Formula; Space group; Case; Method; Bulk modulus B [GPa]; lab value
hexagonal La2O2S; -; -; r²SCAN+rVV10; 108; -
La4Bi2O; I4/mmm; -; r²SCAN+rVV10; 65; -
hexagonal ThHfMoRe3; P63mc; non-spin-polarized; r²SCAN; 209; -
monoclinic Ni2AlGe; P21; -; r²SCAN; 169; -
orthorhombic TiMnSi2; Pbam; -; r²SCAN; 156; -
triclinic Fe2Cr3O12; P-1; -; r²SCAN+U+rVV10; 48; -
Na2Th2Ir5Si5; P4/nmm; -; r²SCAN+rVV10; 68; -
LuScTi4Ni8Pd10; P4/mmm; -; r²SCAN; 183; -
NaNi5Ge3; P4/mmm; -; r²SCAN; 116; -
AgCoO2; P63/mmc; -; r²SCAN+U+rVV10; 195; -
monoclinic K2VSeO5F; P21/c; -; r²SCAN; 17; -
tetragonal Zn2SnGeAs4; I-4; -; r²SCAN; 66; -
tetragonal BeAs2O6; P42/mnm; -; r²SCAN; 224; -
orthorhombic HfGa; Cmcm; -; GGA-PBEsol; 134; -
rhombohedral K4Li3Tl2Ga3F18; R-3m; -; r²SCAN; 51; -
cubic Bi3O4F; I23; -; r²SCAN; 45; -
chalcopyrite ZnSiP2; -; -; r²SCAN; 94; bulk modulus = 97.5 GPa (powder)
LiAl2O2N; Pmc21; -; r²SCAN+rVV10; 132; -
Sc5GeTa18S36; P321; -; r²SCAN+rVV10; 99; -
trigonal SrCa2Al6C6; P-3m1; -; r²SCAN; 129; -
CuAlBr4; P-42c; -; r²SCAN+rVV10; 18; -
hexagonal La5Sn3Se; P63/mcm; -; r²SCAN+rVV10; 58; -
LiMg2Zn3; P63/mmc; -; r²SCAN; 59; -
monoclinic ordered Hf0.5Zr0.5O2; P21/c; -; r²SCAN; 217; -
tetragonal ordered Sn0.75Ge0.25S2; P-4; -; r²SCAN+rVV10; 21; -
NbS2I2; C2/m; -; r²SCAN; 14; -
orthorhombic LiGeO2F; Pnma; -; r²SCAN+rVV10; 154; -
Sr2CuSiH; P63/mmc; -; r²SCAN+rVV10; 35; -
cubic MnNi2Ag3; Fd-3m; -; r²SCAN; 123; -
trigonal Co3Ir2Pt; P3m1; -; r²SCAN; 266; -
monoclinic HfNb31Ge15B; Cm; -; r²SCAN; 187; -
monoclinic Bi2MoO5Cl2; C2/m; -; r²SCAN+rVV10; 44; -